Computed values

Formula  Symmetry  System  measured  Method  Remark  Result
ordered Hf0.5Zr0.5N  P4/mmm, tetragonal  -  -  PBEsol  -  second-order elastic constant C13 114.8 GPa; second-order elastic constant C33 621.0 GPa; second-order elastic constant C44 122.6 GPa; VRH Poisson's ratio 0.253; longitudinal sound velocity v_l (polycrystalline) 6.852 km/s; transverse elastic wave velocity in the polycrystal 3.939 km/s
Fe2OF3  Cmcm, orthorhombic  biaxially strained by +0.5% in the (001) plane  -  PET-OMat-S (machine-learned potential)  not the ground state  V/N 12.2 Å³/atom
CuAu-ordered In0.5Ga0.5P  P-4m2, tetragonal  (001) biaxial strain, ε_∥ = +3%, ε_⊥ = 0  unstrained In0.5Ga0.5P (alloy, F-43m): band gap 1.9 eV (298 K, direct, random alloy (disordered Ga/In))  HSE06@PBE  -  calculated smallest valence-to-conduction band gap at the same k-point 1.095 eV
ferruccite (sodium fluoborate)  Cmcm, orthorhombic  biaxially strained by +1% in the (001) plane  -  PBEsol  -  calculated smallest valence-to-conduction band gap at the same k-point 7.917 eV
hexagonal erbium disilicide  -  biaxially strained by -3% in the (0001) plane  -  PBEsol  -  spin polarization near the Fermi level -84.39 %; max. atomic spin moment m_s 2.387 μB; mean in-plane normal stress in the tension-positive convention -7.918 GPa
sarcopside-type Ni3P2O8  P21/c  -  -  PBEsol  -  max. atomic spin moment m_s 1.613 μB
CaIn2Si2  P4mm, tetragonal  (001) biaxial strain, ε_∥ = +3%, ε_⊥ = 0  -  PBE  -  calculated band gap E_g 0.00 eV
VWS3Se  P3m1  -  -  LDA  doubtful: it includes the strain energy of another functional's geometry  formation enthalpy -0.98 eV per atom
Pt3Sb  I4/mmm  +2.25% shear strain between [100] and [001]  -  PBE  doubtful: the cells may differ in a second way, such as a distortion that only some of them made, so their differences needn't come from the stated change  electronic density of states near the Fermi level (within about 0.2 eV) 0.184 states/eV per atom; strain energy 0.722 meV per atom; τ 0.786 GPa
SnF4 (tin tetrafluoride)  I4/mmm, tetragonal  at 2 GPa  -  HSE06@PBE  -  calculated band gap E_g 5.61 eV
hcp Pt  P63/mmc  -  Pt (Fm-3m): volume 15.08 Å³/atom (diffraction)  PBEsol  -  V/N 15.1 Å³/atom
ordered Si0.125Ge0.875  Pmm2, orthorhombic  -  -  PBEsol  -  V/N 22.4 Å³/atom
Ni3Cu3InSn  Pmm2, orthorhombic  -  -  r²SCAN  -  formation enthalpy 0.31 eV per atom
BeZnO2  P3m1, trigonal  under uniaxial strain of -1% in the [1-100] direction  -  PBE  -  unit-cell parameter a 2.952 Å; lattice parameter c 5.020 Å; density 4.629 g/cc; mean distance to the closest neighbouring atom 1.726 Å; minimum distance from Zn to its nearest neighbors 1.944 Å; longest Zn bond length in the first coordination shell 1.969 Å
ordered ZnS0.5Se0.5  P3m1, trigonal  (0001) biaxial strain, ε_∥ = +2%, ε_⊥ = 0  -  PW91  -  hole eff. mass (directional harmonic avg.) 0.335 m_0
beta-tin Ge  I41/amd  -  Ge (Fd-3m): volume 22.64 Å³/atom (298 K, diffraction)  PBE  -  V/N 19.3 Å³/atom
CoNiAl2  Cmmm, orthorhombic  biaxially strained by +0.5% in the (001) plane  -  PBEsol  -  electronic density of states near the Fermi level (within about 0.2 eV) 0.612 states/eV per atom; strain energy 0.323 meV per atom; mean in-plane normal stress in the tension-positive convention 1.143 GPa
ordered Sn0.25Si0.75O2  Immm, orthorhombic  biaxially strained by -1.5% in the (010) plane  -  rigid-ion Morse (force field)  -  strain energy 6.775 meV per atom; mean in-plane normal stress in the tension-positive convention -7.987 GPa
Cu2BiS3  P21/c, monoclinic  -  -  PBEsol  -  unit-cell parameter a 6.814 Å; cell parameter along the b axis 6.572 Å; lattice parameter c 12.81 Å; density 5.727 g/cc; mean distance to the closest neighbouring atom 2.256 Å; β (conventional cell) 119.1 degrees
ordered In0.5Ga0.5As  R3m, rhombohedral  biaxially strained by -1.5% in the (0001) plane  -  PET-OMAD-S+D3(BJ) (machine-learned potential)  -  strain energy 4.483 meV per atom; mean in-plane normal stress in the tension-positive convention -1.968 GPa
CaMgNCl  I-4m2, tetragonal  -  -  HSE06@PBE  -  calculated band gap E_g 2.49 eV
ordered MoS0.5Se1.5  P-3m1, trigonal  biaxially strained by -1.6% in the (0001) plane  -  PBE+D3(BJ)  -  V/N 18.6 Å³/atom
PbTiSb2  R3m  -3.6% uniaxial strain along [0001], other dimensions held  -  PBE  -  strain energy 5.561 meV per atom; uniaxial stress (tension positive) -1.202 GPa
SrZrO3 (strontium zirconium oxide)  Pnma, orthorhombic  -  volume 13.79 Å³/atom (diffraction)  MACE-MPA-0 (machine-learned potential)  -  V/N 14.4 Å³/atom
FePtPdNi  Pmmm  at 16 GPa  -  WC  -  calculated band gap E_g 0.00 eV
B2NP  P-6m2, hexagonal  at 3 GPa  -  LDA  -  hole eff. mass (directional harmonic avg.) 0.070 m_0
CdMnSe2  R3m, rhombohedral  -  -  BLYP  not the ground state  max. atomic spin moment m_s 4.228 μB
CaZrPd4Bi2  R-3m, rhombohedral  biaxially strained by +1% in the (0001) plane  -  PBEsol  -  V/N 19.9 Å³/atom
Pt4Pd  C2/m, monoclinic  biaxially strained by -1% in the (001) plane  -  PBEsol  -  calculated band gap E_g 0.00 eV
spinel dicobalt titanate  Fd-3m, cubic  -  Co2TiO4 (alloy, Fd-3m): highest zone-centre phonon 701.8 cm⁻¹ (Raman)  PET-OMat-S (machine-learned potential)  without LO-TO splitting  highest optical phonon frequency at Γ 727 cm⁻¹
MoS2  -  sheet, -0.5% uniaxial strain along a shortest lattice vector  -  LDA  -  conduction band minimum below the vacuum level 4.12 eV
Ag3Sn  P-6m2  -  Ag3Sn (Pmmn): volume 18.49 Å³/atom (diffraction)  PBE  -  V/N 20.0 Å³/atom